First-principles data

PET-OMat-S+D3(BJ) (machine-learned potential) predicts that an isolated sheet of AsSbSe$_{3}$ (remark: without LO-TO splitting) has a top zone-centre optical mode of 242 cm-1.

DFT-PBE gives half-Heusler MnNiSb (F-43m) (remark: without LO-TO splitting) a top zone-centre optical mode of 227 cm-1.

SevenNet-l3i5 (machine-learned potential) gives cubic BaTiO3 (Pm-3m) (-0.8% uniaxial strain along [110]) (remark: without LO-TO splitting) a top zone-centre optical mode of 462 cm-1. Measurements on unstrained BaTiO3 (P4mm) find a highest zone-centre phonon of 515 cm⁻¹ (single crystal, Raman).

DFT-PBEsol gives rocksalt rubidium iodide (#225) (remark: without LO-TO splitting) a top zone-centre optical mode of 74 cm-1. Measurements on RbI (Fm-3m) find a highest zone-centre phonon of 76 cm⁻¹ (film, far-infrared transmission).

DFT-PBE predicts that Sn$_{2}$SrCaO$_{6}$ (#225) (remark: without LO-TO splitting) has a top zone-centre optical mode of 801 cm-1.

PET-OMAD-S (machine-learned potential) predicts that ordered CdS$_{0.5}$Se$_{0.5}$ (#156) (-1.5% uniaxial deformation along [0001]) (remark: without LO-TO splitting) has a top zone-centre optical mode of 264 cm-1.

DFT-PBE gives tetragonal lead titanate (keeping the BaTiO$_{3}$ lattice) (remark: without LO-TO splitting) a top zone-centre optical mode of 672 cm-1. When unstrained PbTiO3 (tetragonal, P4mm) is measured, the highest zone-centre phonon is 794 cm⁻¹ (single crystal, A1(LO3) mode, Raman).

PET-OMat-S (machine-learned potential) predicts that wurtzite boron phosphide ((0001) biaxial strain, ε = +0.5%) (remark: without LO-TO splitting) has a top zone-centre optical mode of 791 cm-1. Experiment gives unstrained BP (zinc blende, F-43m) a highest zone-centre phonon of 794 cm⁻¹ (300 K, Raman scattering).